First-principles data

Li8 O6 Pb1 (#148) was studied in r²SCAN, where its density-of-states mass of the electrons equals 0.75 mₑ, its electron mass in the lightest direction equals 0.69 mₑ, its electron mass in the heaviest direction equals 0.83 mₑ, its electrons' distance to the next band at their edge equals 4.84 eV, its density-of-states mass of the holes equals 10.08 mₑ and its hole mass in the lightest direction equals 1.99 mₑ.
Within r²SCAN, Ba1 Co1 H6 Li1 (#8) is found to have a largest coupling of a longitudinal thickness vibration of 36.6 % and a largest longitudinal piezoelectric stress coefficient of 1.18 C/m².
GaRhAc2O6 (R-3) (temperature: 300) was studied in Boltzmann equation in PET-MAD (on a structure that the potential relaxed and DFT didn't), where its free path beyond which half of the heat is carried at 300 K by the Boltzmann equation in a learned potential equals 3.7 nm.
Within DD-r2SCANH with spin-orbit coupling, Au2 S1 (#57) is found to have an excess of the least direct gap over the band gap by DD-r2SCANH of 0.00 eV.
Within DD-r2SCANH with spin-orbit coupling, H1 Se1 Tl1 (#87) is found to have a theoretical band gap of 1.20 eV.
Nd1 O4 Ta1 (#14) was studied in PBEsol, where its static dielectric constant equals 38.4. In experiments on Nd1 O4 Ta1 (M-type fergusonite, I2/a, C2/c), the static permittivity is 18.7 (ceramic, 300 K, infrared reflectivity fit).
Hf1 Sb1 Y1 (#129) was studied in r2SCAN+rVV10, where its density equals 8.70 g/cm³, its cohesive energy equals 5.48 eV/atom and its states at Fermi level equals 0.781 per eV per atom.
Within PBEsol, Ca4 Ga3 Si5 (#25) (wavelength: 555, thickness: 10) is found to have a least plasma energy over polarisations of 3.11 eV, a ratio of the second-greatest to the greatest of the three principal plasma energies of 0.77, a reflectance at 555 nm of 42 %, a plasmonic quality −ε1/ε2 at 555 nm of 0.00, a lightness L* of 72 and a redness a* of -4.